formula & symmetry & lab value & theory & result \\
\hline
O3-type NaFeO$_{2}$ & - & saturation moment per atom 1.25 μB (in a saturating field, pulsed-field magnetization to 25 T); NaFeO2 (β, Pna21): ordered moment 4.2 μB (for Fe, 290 K) & r2SCAN+U+rVV10 & maximum local magnetic moment 4.02 μ_B; magnetization 0.00 T; energy gain of the FM state over the most stable alternative spin configuration -1 meV per magnetic atom \\
KTlAl2O4 & R-3m & - & r²SCAN & net spin moment 0.0 Bohr magnetons per atom \\